DFT results

SevenNet-l3i5 (machine-learned potential) predicts that N4 V1 Zr3 [#221] (biaxially strained by +1% in the (001) plane) has a cell volume per atom of 12 A^3/atom.
DFT-PBEsol predicts that Co4 Nb2 Ta1 Ti1 [#38] has a cell volume per atom of 13 A^3/atom.
SevenNet-l3i5 (machine-learned potential) predicts that SiGe3 [P-4m2] (+2.4% biaxial strain in the (001) plane) has a cell volume per atom of 23 A^3/atom.
DFT-PBE predicts that ZrO2 [P42/nmc] (+1.2% biaxial strain in the (001) plane) has a cell volume per atom of 12 A^3/atom. In experiments on unstrained ZrO2 (P42/nmc), the volume is 11.13 Å³/atom (diffraction).
DFT-PBEsol gives ordered BiTe$_{0.25}$Se$_{0.75}$ [#166] (biaxially strained by +2% in the (0001) plane) a cell volume per atom of 28 A^3/atom.
EAM (force field) predicts that Al1 Ni1 [#166] (remark: doubtful: it relaxed to a cell whose proportions differ from the given one's by over 8%) has a cell volume per atom of 14 A^3/atom. In experiments on Al1 Ni1 (Pm-3m), the volume is 11.96 Å³/atom (diffraction).
DFT-r2SCAN gives hcp Co [P63/mmc] a cell volume per atom of 11 A^3/atom. Measurements on it find a volume of 11.08 Å³/atom (diffraction).
DFT-PBEsol predicts that Ba2 O6 Sc1 Ta1 [#25] (+3% axial strain in the [100] direction) (remark: doubtful) has a cell volume per atom of 14 A^3/atom.
DFT-PBE predicts that Fe1 O2 Sr1 [#123] (ferromagnetic configuration) (remark: doubtful) has a cell volume per atom of 13 A^3/atom. When Fe1 O2 Sr1 (P4/mmm) is measured, the volume is 13.84 Å³/atom (diffraction).
DFT-PBE predicts that C1 Ge2 Sn3 [#119] has a cell volume per atom of 25 A^3/atom.
DFT-PBEsol predicts that TlCl [Cmcm] (+1% biaxial strain in the (100) plane) has a cell volume per atom of 29 A^3/atom. In experiments on unstrained TlCl (Pm-3m), the volume is 29.68 Å³/atom (diffraction).
PET-OMAD-S (machine-learned potential) gives Ag3 Au1 In2 [#187] (at p = 8 GPa) a cell volume per atom of 17 A^3/atom.
CHGNet 0.3.0 (machine-learned potential) predicts that ZrTiNbN3 [Imm2] has a cell volume per atom of 11 A^3/atom.
DFT-PBEsol predicts that ordered Hf$_{0.5}$Zr$_{0.5}$O$_2$ [#115] has a cell volume per atom of 11 A^3/atom.
DFT-PBE predicts that Hf2TiMoSi4 [Pmmm] (at 9 GPa) has a cell volume per atom of 15 A^3/atom.
DFT-PBEsol predicts that ordered Sc$_{0.75}$Al$_{0.25}$N [#13] has a cell volume per atom of 11 A^3/atom.
DFT-PBEsol predicts that Li2CdSiO4 [C2/m] (-2.4% biaxial strain in the (001) plane) has a cell volume per atom of 9 A^3/atom. When unstrained Li2CdSiO4 (Pnma) is measured, the volume is 11.11 Å³/atom (diffraction).
rVV10 gives ordered Sn$_{0.25}$Ge$_{0.75}$S$_{0.5}$Se$_{0.5}$ [#6] (biaxially strained by +2.4% in the (001) plane) a cell volume per atom of 25 A^3/atom.
optB88-vdW predicts that Hf1 I2 P2 Sn1 [#6] (biaxially strained by -3% in the (100) plane) has a cell volume per atom of 30 A^3/atom.
DFT-r2SCAN gives CuAu-ordered In$_{0.5}$Ga$_{0.5}$P a cell volume per atom of 23 A^3/atom.
WC predicts that B2 PbTe has a cell volume per atom of 30 A^3/atom. Experimentally, PbTe (Fm-3m) has a volume of 33.61 Å³/atom (298 K, diffraction).
PBE+D3(BJ) predicts that Nb1 S2 Se2 W1 [#156] has a cell volume per atom of 19 A^3/atom.
DFT-PBE gives Hf2Zr3O10 [I4/mmm] (-0.5% biaxial strain in the (001) plane) a cell volume per atom of 11 A^3/atom.
SevenNet-0 (machine-learned potential) predicts that PtIn2 [Fm-3m] (at 2 GPa) has a cell volume per atom of 22 A^3/atom. Measurements on PtIn2 (Fm-3m) at ambient pressure find a volume of 21.37 Å³/atom (diffraction).
DFT-PBE predicts that Ge6 La2 V1 [#12] has a cell volume per atom of 22 A^3/atom.
Tersoff (force field) predicts that ordered Ge$_{0.25}$Si$_{0.75}$ [#156] (biaxially strained by -2% in the (10$\bar{1}$0) plane) has a cell volume per atom of 20 A^3/atom.
Stillinger-Weber (force field) gives CdHgSeTe [Pmm2] a cell volume per atom of 31 A^3/atom.
DFT-r2SCAN gives Mg2 P2 Sr1 [#164] a cell volume per atom of 23 A^3/atom.
DFT-PBE gives cubic Ba$_2$BiTaO$_6$ a cell volume per atom of 16 A^3/atom.
PET-OMat-S+D3(BJ) (machine-learned potential) predicts that Hf1 Pt1 Se4 [#10] has a cell volume per atom of 23 A^3/atom.
PET-MAD-S 1.6+D3(BJ) (machine-learned potential) gives Al2 As1 B1 N4 [#8] a cell volume per atom of 9 A^3/atom.
DFT-PBE gives Ir1 Mg1 O6 Sr2 [#225] (biaxially strained by -3.6% in the (001) plane) (remark: not the ground state) a cell volume per atom of 12 A^3/atom.